First-principles data

Calculations on SrNbO3 (R-3c, No. 167) with DFT-r2SCAN yield a lattice parameter along the a axis of 5.712 Å, a unit cell dimension c of 13.93 Å, a D_calc of 5.785 g/cc and an average nearest-neighbor distance ⟨dNN⟩ of 2.155 Å.
With DFT-r2SCAN, we obtain for SrPdAl3 (I4mm, No. 107) a lattice parameter along the a axis of 4.354 Å, a unit cell dimension c of 11.02 Å, a D_calc of 4.371 g/cc, an average nearest-neighbor distance ⟨dNN⟩ of 2.691 Å, a shortest Al nearest-neighbour distance of 2.541 Å and a longest center-to-vertex distance in the Al coordination polyhedron of 3.079 Å.
Calculations on LaCr2Si2C (P4/mmm, No. 123) with DFT-r2SCAN yield a lattice parameter along the a axis of 4.001 Å, a unit cell dimension c of 5.433 Å, a D_calc of 5.939 g/cc, an average nearest-neighbor distance ⟨dNN⟩ of 2.269 Å, a shortest Si nearest-neighbour distance of 2.449 Å and a longest center-to-vertex distance in the Si coordination polyhedron of 3.162 Å. Experimentally, it has a = 4.063, c = 5.43 Å (polycrystal, powder XRD).
With DFT-r2SCAN, we obtain for ScIn2N3 (P3m1, No. 156) (-1% biaxial strain in the (0001) plane) a lattice parameter along the a axis of 3.483 Å, a unit cell dimension c of 8.606 Å, a D_calc of 5.817 g/cc, an average nearest-neighbor distance ⟨dNN⟩ of 2.126 Å, a shortest In nearest-neighbour distance of 2.152 Å and a longest center-to-vertex distance in the In coordination polyhedron of 2.175 Å.
With DFT-r2SCAN, we obtain for V2Fe (P-3m1, No. 164) a lattice parameter along the a axis of 4.073 Å, a unit cell dimension c of 4.976 Å, a D_calc of 7.327 g/cc, an average nearest-neighbor distance ⟨dNN⟩ of 2.467 Å, a shortest Fe nearest-neighbour distance of 2.458 Å and a longest center-to-vertex distance in the Fe coordination polyhedron of 2.518 Å.
With DFT-r2SCAN, we obtain for VSnO2 (R-3m, No. 166) a lattice parameter along the a axis of 3.068 Å, a unit cell dimension c of 19.88 Å, a D_calc of 6.197 g/cc and an average nearest-neighbor distance ⟨dNN⟩ of 2.106 Å.
With HSE06+D3, we obtain for LaPtI (P-3m1) a lattice parameter along the a axis of 4.397 Å, a unit cell dimension c of 11.71 Å, a D_calc of 7.806 g/cc, an average nearest-neighbor distance ⟨dNN⟩ of 2.989 Å, a shortest Pt nearest-neighbour distance of 2.691 Å and a longest center-to-vertex distance in the Pt coordination polyhedron of 2.960 Å.
Calculations on Zr3S2Se4 (P-3m1, No. 164) (+2% biaxial strain in the (0001) plane) with r²SCAN+D3(BJ) yield a lattice parameter along the a axis of 3.824 Å, a unit cell dimension c of 18.02 Å, a D_calc of 4.759 g/cc, an average nearest-neighbor distance ⟨dNN⟩ of 2.663 Å, a shortest S nearest-neighbour distance of 2.597 Å and a longest center-to-vertex distance in the S coordination polyhedron of 2.597 Å.
With DFT-r2SCAN, we obtain for Ga2TaSbO8 (Cmmm, No. 65) a lattice parameter along the a axis of 6.420 Å, a cell parameter along the b axis of 6.611 Å, a unit cell dimension c of 6.118 Å, a D_calc of 7.292 g/cc and an average nearest-neighbor distance ⟨dNN⟩ of 1.974 Å.
With DFT-r2SCAN, we obtain for K3LaBr6 (C2/m, No. 12) a lattice parameter along the a axis of 14.08 Å, a cell parameter along the b axis of 8.353 Å, a unit cell dimension c of 8.202 Å, a D_calc of 3.058 g/cc, an average nearest-neighbor distance ⟨dNN⟩ of 3.038 Å and a ∠(a, c) of the conventional cell of 124.1 °.
Calculations on La5Ga (Cmmm, No. 65) with DFT-r2SCAN yield a lattice parameter along the a axis of 5.035 Å, a unit cell dimension c of 4.733 Å, a D_calc of 6.545 g/cc and an average nearest-neighbor distance ⟨dNN⟩ of 3.409 Å.
Calculations on NbPdGa (I4mm, No. 107) with DFT-r2SCAN yield a lattice parameter along the a axis of 2.907 Å, a unit cell dimension c of 11.01 Å, a D_calc of 9.607 g/cc and an average nearest-neighbor distance ⟨dNN⟩ of 2.669 Å.
With DFT-r2SCAN, we obtain for CsAcTeSe (R3m, No. 160) (-0.5% uniaxial strain along [11-20]) a lattice parameter along the a axis of 4.736 Å, a unit cell dimension c of 26.46 Å, a D_calc of 5.508 g/cc, an average nearest-neighbor distance ⟨dNN⟩ of 3.348 Å, a shortest Te nearest-neighbour distance of 3.344 Å and a longest center-to-vertex distance in the Te coordination polyhedron of 3.347 Å.
With DFT-r2SCAN, we obtain for TiCuB (Cmcm, No. 63) a lattice parameter along the a axis of 3.252 Å, a cell parameter along the b axis of 13.24 Å, a unit cell dimension c of 3.007 Å, a D_calc of 6.270 g/cc and an average nearest-neighbor distance ⟨dNN⟩ of 2.116 Å.
With DFT-r2SCAN, we obtain for fct CoPt a lattice parameter along the a axis of 2.674 Å, a unit cell dimension c of 3.731 Å, a D_calc of 15.81 g/cc, an average nearest-neighbor distance ⟨dNN⟩ of 2.656 Å, a shortest Pt nearest-neighbour distance of 2.656 Å and a longest center-to-vertex distance in the Pt coordination polyhedron of 2.674 Å. As measured, it has a = 2.691, c = 3.684 Å (diffraction). As measured, CoPt (phase not stated) has a density of 15.7 g/cm³ (X-ray density).
With DFT-HSE06, we obtain for CdIn4P4Se (R3m) a lattice parameter along the a axis of 4.193 Å, a unit cell dimension c of 51.79 Å, a D_calc of 4.893 g/cc, an average nearest-neighbor distance ⟨dNN⟩ of 2.554 Å, a shortest P nearest-neighbour distance of 2.516 Å and a longest center-to-vertex distance in the P coordination polyhedron of 2.577 Å.
With DFT-r2SCAN, we obtain for BaSi6N8O (Imm2, No. 44) a lattice parameter along the a axis of 8.120 Å, a cell parameter along the b axis of 9.716 Å, a unit cell dimension c of 4.840 Å, a D_calc of 3.773 g/cc, an average nearest-neighbor distance ⟨dNN⟩ of 1.749 Å and a shortest Ba nearest-neighbour distance of 2.808 Å. In the lab, it shows a = 8.105, b = 9.678, c = 4.837 Å (single crystal, single-crystal X-ray diffraction, on the paper's own axes).
Calculations on Sb2O5 (Fdd2, No. 43) (+2% biaxial strain in the (001) plane) with DFT-r2SCAN yield a lattice parameter along the a axis of 9.206 Å, a cell parameter along the b axis of 18.62 Å and an average nearest-neighbor distance ⟨dNN⟩ of 1.919 Å.
Calculations on In2AlP3 (P3m1, No. 156) with DFT-r2SCAN yield a lattice parameter along the a axis of 4.070 Å, a unit cell dimension c of 9.990 Å, a D_calc of 4.050 g/cc and an average nearest-neighbor distance ⟨dNN⟩ of 2.455 Å.
With HSE06+D3, we obtain for HfPtS4 (P-3m1) (-1% biaxial strain in the (0001) plane) a lattice parameter along the a axis of 3.529 Å, a unit cell dimension c of 11.36 Å, a D_calc of 6.802 g/cc, an average nearest-neighbor distance ⟨dNN⟩ of 2.442 Å, a shortest Pt nearest-neighbour distance of 2.371 Å and a longest center-to-vertex distance in the Pt coordination polyhedron of 2.371 Å.
Calculations on ordered AlP0.25As0.75 (P-4m2, No. 115) (+2% biaxial strain in the (001) plane) with DFT-r2SCAN yield a lattice parameter along the a axis of 4.057 Å, a unit cell dimension c of 11.02 Å, a D_calc of 3.328 g/cc, an average nearest-neighbor distance ⟨dNN⟩ of 2.446 Å, a shortest As nearest-neighbour distance of 2.465 Å and a longest center-to-vertex distance in the As coordination polyhedron of 2.467 Å.
Calculations on AuCoO2 (R-3m) with DFT-r2SCAN yield a lattice parameter along the a axis of 2.887 Å, a unit cell dimension c of 18.26 Å, a D_calc of 10.88 g/cc and an average nearest-neighbor distance ⟨dNN⟩ of 1.962 Å.
Calculations on wurtzite CdSe (P6_3mc, No. 186) with DFT-r2SCAN yield a lattice parameter along the a axis of 4.343 Å, a unit cell dimension c of 7.084 Å, a D_calc of 5.493 g/cc, an average nearest-neighbor distance ⟨dNN⟩ of 2.657 Å, a shortest Cd nearest-neighbour distance of 2.657 Å and a longest center-to-vertex distance in the Cd coordination polyhedron of 2.663 Å. As measured, CdSe (P63mc) has a = 6.05 Å and a density of 5684 kg/m³ (hexagonal, single crystal, 298 K).
Calculations on MgCdSSe (P3m1) (+1% biaxial strain in the (0001) plane) with DFT-r2SCAN yield a lattice parameter along the a axis of 4.230 Å, a unit cell dimension c of 20.20 Å, a D_calc of 3.943 g/cc, an average nearest-neighbor distance ⟨dNN⟩ of 2.559 Å, a shortest Mg nearest-neighbour distance of 2.524 Å and a longest center-to-vertex distance in the Mg coordination polyhedron of 2.588 Å.
Calculations on Na5H4F (R-3m) with DFT-HSE06 yield a lattice parameter along the a axis of 3.368 Å, a unit cell dimension c of 41.27 Å, a D_calc of 1.695 g/cc and an average nearest-neighbor distance ⟨dNN⟩ of 2.378 Å.
Calculations on CClN (Pmmn, No. 59) (at 6 GPa) with HSE06+D3 yield a lattice parameter along the a axis of 3.378 Å, a cell parameter along the b axis of 5.000 Å, a unit cell dimension c of 5.415 Å, a D_calc of 2.232 g/cc, an average nearest-neighbor distance ⟨dNN⟩ of 1.301 Å and a shortest C nearest-neighbour distance of 1.155 Å. Experiment gives CClN (Pmmn) a = 3.977, b = 5.684, c = 5.74 Å (diffraction, on the paper's own axes).
Calculations on Sn2As2Te5 (P-3m1, No. 164) (+2% biaxial strain in the (0001) plane) with r²SCAN+rVV10 yield a lattice parameter along the a axis of 4.312 Å, a unit cell dimension c of 16.86 Å, a D_calc of 6.272 g/cc, an average nearest-neighbor distance ⟨dNN⟩ of 2.998 Å, a shortest Te nearest-neighbour distance of 2.871 Å and a longest center-to-vertex distance in the Te coordination polyhedron of 3.147 Å.
With DFT-r2SCAN, we obtain for ordered Sc0.5Ga0.5N (P3m1, No. 156) (-1.5% uniaxial strain along [1-100]) a lattice parameter along the a axis of 3.339 Å, a unit cell dimension c of 5.296 Å, a D_calc of 4.590 g/cc, an average nearest-neighbor distance ⟨dNN⟩ of 1.984 Å, a shortest Ga nearest-neighbour distance of 1.946 Å and a longest center-to-vertex distance in the Ga coordination polyhedron of 2.020 Å.
Calculations on ZrAuAl (P63/mmc) (+1.5% uniaxial strain along [11-20]) with DFT-r2SCAN yield a lattice parameter along the a axis of 4.444 Å, a unit cell dimension c of 6.435 Å, a D_calc of 9.439 g/cc, an average nearest-neighbor distance ⟨dNN⟩ of 2.712 Å, a shortest Au nearest-neighbour distance of 2.562 Å and a longest center-to-vertex distance in the Au coordination polyhedron of 2.582 Å.
Calculations on AgCuIn2Te4 (I-4, No. 82) (at 1 GPa) with DFT-HSE06 yield a lattice parameter along the a axis of 6.328 Å, a unit cell dimension c of 12.64 Å, a D_calc of 5.979 g/cc, an average nearest-neighbor distance ⟨dNN⟩ of 2.670 Å, a shortest Te nearest-neighbour distance of 2.598 Å and a longest center-to-vertex distance in the Te coordination polyhedron of 2.804 Å.
With DFT-HSE06, we obtain for SnZrCl6 (R-3) (+0.8% uniaxial strain along [0001]) a lattice parameter along the a axis of 6.646 Å, a unit cell dimension c of 18.37 Å, a D_calc of 2.996 g/cc, an average nearest-neighbor distance ⟨dNN⟩ of 2.521 Å, a shortest Zr nearest-neighbour distance of 2.473 Å and a longest center-to-vertex distance in the Zr coordination polyhedron of 2.473 Å.
Calculations on zinc-blende BAs with DFT-r2SCAN yield a lattice parameter along the a axis of 4.784 Å, a D_calc of 5.201 g/cc, an average nearest-neighbor distance ⟨dNN⟩ of 2.071 Å, a shortest B nearest-neighbour distance of 2.071 Å and a longest center-to-vertex distance in the B coordination polyhedron of 2.071 Å. Experiment gives BAs (F-43m) a = 4.777 Å (cubic, 298 K) and a density of 5.22 g/cm³ (zincblende, 300 K).